Simulation summary

crystal	space group	case	observed	method	remark	work function φ [eV]
HfTaNbC3	Imm2	(010) surface, 4.5 Å film	-	r2SCAN	-	3.10
(001)-oriented tetragonal WMoSi4 surface	I4_1/amd	7.8 Å slab	-	PBE	-	4.49
(0001)-oriented rhombohedral AgAl surface	R-3m	9.0 Å slab	-	PBE	-	4.60
rock-salt InN	Fm-3m	(110) surface, 10.0 Å film	-	LDA	-	4.84
TaNb2CN2	Immm	(010) surface, 8.8 Å film	-	r2SCAN	-	3.14
Ta2W	Fmmm	(100) surface, 6.4 Å film	-	LDA	-	3.59
(001)-oriented orthorhombic MoGeSi surface	Cmcm	7.0 Å slab	-	optB88-vdW	-	4.26
(010)-oriented orthorhombic Ta2NbC3 surface	Immm	6.7 Å slab	-	LDA	-	3.96
Zr3N2	R-3c	(0001) surface, 5.2 Å film	-	PBE	-	4.03
TiZrN2	P4/mmm	(110) surface, 6.6 Å film	-	PBEsol	-	2.49
Al	Fm-3m	(001) surface, 6.0 Å film	work function = 4.41 eV (fcc, (001) face)	r²SCAN+D3(BJ)	-	4.41
BaSi2	P6/mmm	(11-20) surface, 12.3 Å film	-	LDA	-	3.25
CuO	P42/mmc	(101) surface, 7.6 Å film	CuO (C2/c): work function = 5.34 eV (photoemission)	r2SCAN	-	5.43
Sn2GeTeSe5	-	two-dimensional (2D) nanosheet	-	PBEsol	doubtful	5.24
β-MoGe2	I4/mmm	(001) surface, 8.2 Å film	-	PBE	-	4.54
CoNiGeSi	-	(001)-oriented film, approximately 9 Å thick, indexed in the unit cell of the ordered structure	-	r2SCAN	-	4.54
WReMoS6	-	two-dimensional (2D) nanosheet	-	LDA	-	4.10
(001)-oriented monoclinic Co2GeSi surface	P2_1	13.5 Å slab	-	LDA	-	4.77
(100)-oriented tetragonal TiNbO4 surface	I-4m2	5.9 Å slab	-	BLYP	-	3.20
(11-20)-oriented rhombohedral NaCrSe2 surface	R-3m	5.6 Å slab	-	PBE	-	4.03
(001)-oriented orthorhombic HfZr2N3 surface	Immm	4.8 Å slab	-	vdW-DF-cx	-	2.67
(10-10)-oriented Zr2AlN MAX phase surface	-	11.3 Å slab	-	PBEsol	-	3.29
orthorhombic PdTa2Se5	Cmcm	two-dimensional (2D) nanosheet, 1-layer-thick film	-	r²SCAN+D3(BJ)	-	5.17
TaSnSe4	C2/m	sheet, 1 layer	-	r²SCAN+rVV10	-	5.51
(001)-oriented tetragonal MgCuO2 surface	I4_1/amd	9.1 Å slab	-	PBE	-	4.50
(010)-oriented monoclinic HfTiSi2 surface	P2_1/m	5.5 Å slab	-	r2SCAN	-	3.95
4Ha-NbSe2	-	two-dimensional (2D) nanosheet, 5L	NbSe2 (P63/mmc): work function = 5.9 eV	LDA	-	5.86
GeSi3C3Sn	P3m1	(11-20) surface, 5.0 Å film	-	revPBE	-	4.36
C49 TiSi2	Cmcm	(100) surface, 8.9 Å film	TiSi2 (Fddd): work function = 4 eV (approximate mid-value of reported values)	RPBE	-	4.38
(10-10)-oriented trigonal Hf2CN surface	P-3m1	11.0 Å slab	-	PBE	-	3.38
TiGeSi	C2/c	(001) surface, 10.8 Å film	-	r2SCAN	-	3.92
MnBiInTe4	R3m	sheet, 2 layers	-	LDA	doubtful	5.17